Calculated properties

When the (110) facet of tetragonal N3Ti2Zr (space group I4/mmm, no. 139) (slab thickness = 4.4 Å) is calculated with LDA, the WF is 2.84 eV.
We ran r2SCAN on the (001) surface of rock-salt TiC (space group Fm-3m) (8.6 Å film) and found that its WF is 4.43 eV. As measured, it has a work function of 3.8 eV ((001) face, experiment quoted from Oshima et al.).
When the (001) facet of ε-FeSi-type NiSi (slab thickness = 6.7 Å) is calculated with PBEsol, the WF is 4.69 eV. Measurements on NiSi (Pnma) find a work function of 4.84 eV (approximate value).
When the (110) surface of Nb2TaCN2 (space group I4mm) (6.6 Å film) is calculated with PBEsol, the WF is 3.37 eV.
We ran LDA on the (110) facet of Heusler MnNi2Sn (space group Fm-3m, no. 225) (slab thickness = 8.4 Å) and found that its WF is 4.72 eV.
We ran revPBE on the (11-20) facet of trigonal Be2Si2TaY (space group P-3m1, no. 164) (slab thickness = 7.4 Å) and found that its WF is 3.95 eV.
We ran PBE+D3(BJ) on a 2D sheet of trigonal InN2P (space group P3m1, no. 156) (2-layer stack) (remark: doubtful) and found that its WF is 4.81 eV.
When the (11-20) surface of HfZr (space group P-6m2) (9.7 Å film) is calculated with r2SCAN+rVV10, the WF is 3.22 eV.
When the (001) facet of monoclinic Al2Co (space group P2/m, no. 10) (slab thickness = 6.3 Å) is calculated with RPBE, the WF is 4.14 eV.
We ran LDA on a 2D sheet of monoclinic HfS2Se2Ti (space group P2/m, no. 10) (3-layer stack) and found that its WF is 5.78 eV.
When the (100) surface of NbWSi4 (space group C2/m) (12.0 Å film) is calculated with PBEsol, the WF is 4.30 eV.
When the (110) facet of tetragonal AlPt (space group P4/mmm, no. 123) (slab thickness = 13.7 Å) is calculated with PBE, the WF is 4.82 eV.
When the (111) surface of Cu (space group Fm-3m) (10.3 Å film) is calculated with LDA, the WF is 5.21 eV. In experiments on it, the work function is 4.94 eV (single crystal, (111) face, clean surface).
When substitutional Br on the Te site (Br_Te) (next to 2 Mo and 1 W) in a sheet of MoTe4W (6.25% Br doping) is calculated with PBEsol, the WF is 3.67 eV.
When the (0001) facet of trigonal In3Ni2 (space group P-3m1, no. 164) (slab thickness = 15.7 Å) is calculated with LDA, the WF is 4.49 eV.
We ran r2SCAN on the (11-20) facet of trigonal CWZr (space group P3m1, no. 156) (slab thickness = 4.7 Å) and found that its WF is 3.32 eV.
When the (11-20) facet of rhombohedral C2TiZr (space group R-3m, no. 166) (slab thickness = 4.8 Å) is calculated with r2SCAN, the WF is 3.69 eV.
When the (110) facet of tetragonal CuNiRu (space group I4mm, no. 107) (slab thickness = 9.1 Å) is calculated with r2SCAN, the WF is 4.69 eV.
We ran PBEsol on the (110) facet of orthorhombic Al4CuPt (space group Cmme, no. 67) (slab thickness = 4.4 Å) and found that its WF is 4.45 eV.
When the (10-10) surface of NiAgCu2 (space group P-3m1) (9.2 Å film) is calculated with LDA, the WF is 5.04 eV.
We ran PBE on the (11-20) facet of theta-NTa (slab thickness = 7.3 Å) and found that its WF is 4.47 eV. Measurements on NTa (phase not stated) find a work function of 4.3 eV (film, approximate, gate metal).
When a slab model of the (001) surface of SbTh (~13 Å thick, outermost Sb replaced by Bi) is calculated with r2SCAN+rVV10, the WF is 3.84 eV.
When the (100) facet of tetragonal NZr2 (space group P42/mnm, no. 136) (slab thickness = 8.1 Å) is calculated with PBEsol, the WF is 3.34 eV.
When a slab model of the (111) surface of In2Pt (~15 Å thick, outermost In replaced by Ga) is calculated with PBE, the WF is 4.33 eV.
We ran PBE on the (110) facet of tetragonal AlNbRu2 (space group P4/mmm, no. 123) (slab thickness = 8.8 Å) and found that its WF is 4.55 eV.
When the (001) facet of tetragonal CN2Nb2V (space group I4/mmm, no. 139) (slab thickness = 20.0 Å) is calculated with PBE+rVV10L, the WF is 3.16 eV.
When the (010) facet of orthorhombic AsNb2P (space group Imm2, no. 44) (slab thickness = 5.1 Å) is calculated with PBEsol, the WF is 4.46 eV.
When the (010) surface of TaNbP4 (space group Cm) (4.9 Å film) is calculated with PW91, the WF is 4.17 eV.
When the (010) surface of Nb3WSi8 (space group Immm) (4.1 Å film) is calculated with PBE, the WF is 4.41 eV.
We ran LDA on a slab model of the (001) surface of BaPtSi (thickness: approx. 10 Å, indexing: ordered cell, substitution: Ag for outermost Pt) and found that its WF is 3.21 eV.
We ran PBE on the (100) facet of monoclinic NbReSi4 (space group C2/m, no. 12) (slab thickness = 11.9 Å) and found that its WF is 5.06 eV.
When the (110) facet of Heusler AlRu2Ti (slab thickness = 17.0 Å) is calculated with PBEsol, the WF is 4.71 eV.